crystal; space group; case; expt.; functional; remark; result
cubic CaCu₃O₄; Pm3̄n; -; -; DFT (r2SCAN); -; ΔE_f -1.40 eV/atom
trigonal Mn₄Co₄Ni (112̄0) surface; P3̄m1; -; -; DFT (r2SCAN); -; WF 4.55 eV
orthorhombic FeSiN₂; Pna2₁; -; -; hybrid DFT (HSE06); -; calculated lowest direct bandgap 3.49 eV
tetragonal BeNiHfS₄; I4/mcm; -; -; r²SCAN+rVV10; -; "theoretical density 5.45 g/cm³; energy above the convex hull of competing phases 281 meV per atom; cohesive energy (E_coh) 4.96 eV/atom"
orthorhombic Ti₂Mo₃Al₅; Cmmm; -; -; DFT (r2SCAN); -; net spin moment 0.00 μ_B/atom
L10 FeNi (001) surface; P4/mmm; -; -; DFT (r2SCAN); -; surface energy per unit area 2.64 J/m^2
orthorhombic SrYPd₂Bi₃; Pmm2; -; -; DFT (r2SCAN); -; average volume per atom 27.3 Å^3/atom
Fe5SiB2; I4/mcm; -; saturation moment per atom 1.133 μB (tetragonal Cr5B3 type, ceramic, 5 K, SQUID magnetometry); DFT (r2SCAN); -; net spin moment 1.41 μ_B/atom
orthorhombic Y₂GaP; Cmcm; -; -; DFT (r2SCAN); -; "G-modulus 50 GPa; elastic modulus (E) 124 GPa"
tetragonal chromium monotelluride (201) surface; P4₂/mmc; -; -; DFT (r2SCAN); may be polar; surface energy per unit area 0.42 J/m^2
tetragonal BaGeBi₂; I4̄2d; -; -; r²SCAN+rVV10; -; net spin moment 0.00 μ_B/atom
orthorhombic TiTaO₃; Pmn2₁; -; -; r²SCAN+U; -; "largest local moment 0.60 μB; μ_0M 0.00 T; magnetic energy difference ΔE = E_other − E_FM (lowest-energy other order) -57 meV per magnetic atom"
monoclinic Cu₃MoO₃; C2/m; nonmagnetic calculation; -; DFT (r2SCAN); -; "theoretical density 6.27 g/cm³; cohesive energy (E_coh) 4.84 eV/atom; total DOS at the Fermi energy 0.173 per eV per atom"
trigonal LiTi₃Te₆ (0001) surface; P3̄m1; -; -; r²SCAN+rVV10; -; surface energy per unit area 0.19 J/m^2
monoclinic Si₃As₂Se₃; C2; -; -; r²SCAN+rVV10; -; "theoretical density 4.17 g/cm³; energy above the convex hull of competing phases 38 meV per atom; cohesive energy (E_coh) 3.88 eV/atom"
triclinic Y₃BiO₆; P1̄; -; -; r²SCAN+rVV10; -; average volume per atom 15.4 Å^3/atom